Compound & Space group & System & Theory & Remark & Result & expt. \\
\hline
Y$_{2}$Sc$_{3}$N$_{5}$ & I4/mmm & - & rSCAN & - & calculated electronic band gap 0.37 eV & - \\
HfPbCSn & P3m1 & lattice fixed to that of GePbCSn & PBE & - & density of states N(E) averaged over approximately E$_{F}$ ± 0.2 eV 0.674 states/eV per atom & - \\
WS$_{2}$ & P6$_{3}$/mmc & biaxially strained by -1.5% in the (0001) plane & PBE+D3(BJ) & - & lowest zone-center optical phonon frequency (negative if imaginary) 30.70 cm^-1; relative permittivity ε$_{r}$ (electronic contribution, averaged over directions) 11.53 & unstrained WS2 (3R, R3m): electronic permittivity 19 (in the basal plane, 298 K, derived from reflectance at 0.83 um) \\
Cu2ZrP2 & P-3m1 & -2.4% uniaxial strain along [0001] & PBEsol & - & V/N 14.8 Å³ per atom & - \\
Na$_{4}$AuCuP$_{2}$ & C2/m & biaxially strained by -1.5% in the (100) plane & PBE & doubtful & hole eff. mass (directional harmonic avg.) 0.479 m₀ & - \\
Sc2Ge2Se5 & P-3m1 & - & HSE06 & - & calculated electronic band gap 1.20 eV & - \\
Ti2CSn MAX phase & P63/mmc & +1.5% shear strain between [11-20] and [1-100] & r2SCAN & - & average distance from each atom to its closest neighbor 2.337 angstrom; minimum first-shell coordination distance d$_{min}$ of Ti 2.133 angstrom; longest Ti–neighbour distance in the first coordination sphere 2.152 angstrom & - \\
In$_{2}$SbP & P-4m2 & - & PET-OMAD-S (machine-learned potential) & without LO-TO splitting & highest optical phonon frequency at Γ 281 cm^-1 & - \\
Zn$_{2}$SSe & P3m1 & - & PET-MAD-S 1.6 (machine-learned potential) & - & enthalpy of formation -0.93 eV per atom & - \\
MgCd$_{3}$S$_{2}$Se$_{2}$ & Amm2 & - & LDA & - & V/N 24.9 Å³ per atom & - \\
Pb$_{2}$TiMnO$_{6}$ & P4/mmm & - & PBEsol & doubtful: it includes the strain energy of another functional's geometry & enthalpy of formation -1.92 eV per atom & - \\
α-Si3N4 & P31c & +0.5% biaxial strain in the (11-20) plane & PBEsol & - & V/N 10.6 Å³ per atom & unstrained Si3N4 (P31c): volume 10.49 Å³/atom (diffraction) \\
Ti$_{3}$SiS$_{8}$ & C2/m & - & GFN1-xTB (tight binding) & without LO-TO splitting & highest optical phonon frequency at Γ 454 cm^-1 & - \\
GaScN$_{2}$ & P3m1 & - & r²SCAN+rVV10 & - & calculated smallest direct gap 1.944 eV & - \\
Cu$_{2}$PI & P-6m2 & at a pressure of 6 GPa & PBE+D3(BJ) & - & length of lattice vector a 3.973 angstrom; unit-cell edge length c 17.53 angstrom; crystal density 5.924 g/cm3; average distance from each atom to its closest neighbor 2.348 angstrom; minimum first-shell coordination distance d$_{min}$ of Cu 2.253 angstrom; longest Cu–neighbour distance in the first coordination sphere 2.578 angstrom & - \\
CuScSSe & Pmm2 & - & PET-MAD-S 1.6 (machine-learned potential) & without LO-TO splitting & highest optical phonon frequency at Γ 349 cm^-1 & - \\